First-principles data

We ran DFT (PBEsol) on rhombohedral Sc3GaN4 [R-3m] (-1.2% biaxial strain in the (0001) plane) and found that its average volume per atom is 10.5 Å³/atom.

We ran B3LYP on hexagonal titania [P6_222] (-2% biaxial strain in the (10-10) plane) and found that its calculated minimum direct band gap is 5.301 eV. Experiment gives unstrained TiO2 (anatase, I41/amd) a smallest direct gap of 3.98 eV (experiment quoted from earlier work).

We ran SevenNet-0 (machine-learned potential) on rhombohedral HfVO4 [R-3m] and found that its elastic stiffness c44 is 128.3 GPa, its Voigt-Reuss-Hill Poisson ratio ν_VRH is 0.354, its polycrystalline longitudinal sound velocity is 6.717 km s⁻¹, its transverse sound velocity vt of the polycrystalline aggregate is 3.189 km s⁻¹ and its ΘD (elastic) is 495.4 K.

When orthorhombic Au2ZnSnSe4 [Aem2] is calculated with DFT (PBEsol), the ΔHf is -0.16 eV per atom.

We ran DFT-LDA on hexagonal BaTaS3 [P6_3/mmc] and found that its electronic density of states near the Fermi level (within about 0.2 eV) is 0.279 states/eV per atom.

When monoclinic scandium tantalate [Pc] (at 6 GPa) is calculated with PBE0, the calculated energy gap is 5.52 eV.

When CdMnS2 [Cm] (on the lattice of CdZnS2) is calculated with DFT (PBE), the maximum spin magnetic moment on a single atom is 4.142 Bohr magnetons.

We ran DFT (PBEsol) on tetragonal Cs2SnGeI6 [P4/m] (-3% uniaxial strain along [100]) and found that its strain energy is 2.270 meV per atom and its σ (uniaxial, tension positive) is -0.553 GPa.

We ran GW (G₀W₀@PBE) on cubic strontium titanium oxide (-3% biaxial strain in the (111) plane) and found that its calculated energy gap is 3.30 eV. Experiment gives unstrained SrTiO3 (Pm-3m) a band gap of 3.1 eV (powder, diffuse reflectance).

When B20 ruthenium monosilicide is calculated with WC, the ΔHf is -0.68 eV per atom. In the lab, RuSi (phase not stated) shows a formation enthalpy of -84.5 kJ/mol (298 K).

When cubic cadmium metavanadate [Fm-3m] (at 20 GPa) is calculated with HSEsol, the calculated energy gap is 0.99 eV.

We ran DFT-LDA on an atomically thin sheet of gallium(II) telluride (-1% biaxial strain in its plane) and found that its IP is 5.05 eV.

When hexagonal YAlS3 [P6_3/mmc] (at 2.5 GPa) is calculated with hybrid DFT (HSE06), the calculated minimum direct band gap is 2.115 eV.

We ran DFT (PBE) on Sr2ZrTiO6 [I4/m] (+3% biaxial strain in the (110) plane) (remark: doubtful: the result may have an error that comes from the set-up or the analysis) and found that its average electron effective mass is 0.84 mₑ.

When Co3Pb2S2 [R-3m] is calculated with DFT-LDA, the electronic density of states near the Fermi level (within about 0.2 eV) is 0.863 states/eV per atom and the maximum spin magnetic moment on a single atom is 0.000 Bohr magnetons.

We ran PW91 on orthorhombic ScTaPb2 [Amm2] and found that its electronic density of states near the Fermi level (within about 0.4 eV) is 0.740 states/eV per atom.

We ran DFT (PBE) on Ga5AlP6 [P3m1] (-1% uniaxial strain along [1-100]) and found that its average electron effective mass is 0.33 mₑ.

When rhombohedral InAl3P4 [R3m] (+0.75% biaxial strain in the (10-10) plane) is calculated with WC (remark: doubtful), the average electron effective mass is 0.34 mₑ.

When t-tellurium (-0.75% biaxial strain in the (10-10) plane) is calculated with DFT (PBE) (remark: without LO-TO splitting), the highest optical phonon frequency at Γ is 131 1/cm. As measured, unstrained Te (crystalline tellurium, P3121) has a highest zone-centre phonon of 142 cm⁻¹ (Raman scattering).

We ran PET-OMat-S+D3(BJ) (machine-learned potential) on orthorhombic CdZnSeTe [Pmm2] (remark: without LO-TO splitting) and found that its highest optical phonon frequency at Γ is 186 1/cm.

When cubic Sc3AlN [Pm-3m] is calculated with revTPSS, the calculated energy gap is 0.00 eV.

We ran DFT (PBEsol) on rhombohedral Li2Sn2C3 [R3m] (+0.8% biaxial strain in the (0001) plane) and found that its perpendicular strain ε⊥ along the (0001) normal is -0.403 %.

We ran DFT (PBE) on orthorhombic HfTa2Si6 [C222] and found that its calculated density is 8.648 g cm⁻³, its average nearest-neighbor distance is 2.604 Å, its a is 4.869 Å, its lattice constant b is 8.375 Å, its c-axis length is 6.676 Å and its mean Hf-site bond distance (CN = 10) is 2.748 Å.

We ran DFT (r2SCAN) on monoclinic MnSe2O6 [P2_1/c] (-1.5% uniaxial strain along [001]) (remark: doubtful) and found that its hole effective mass mh* harmonically averaged over directions is 2.793 mₑ.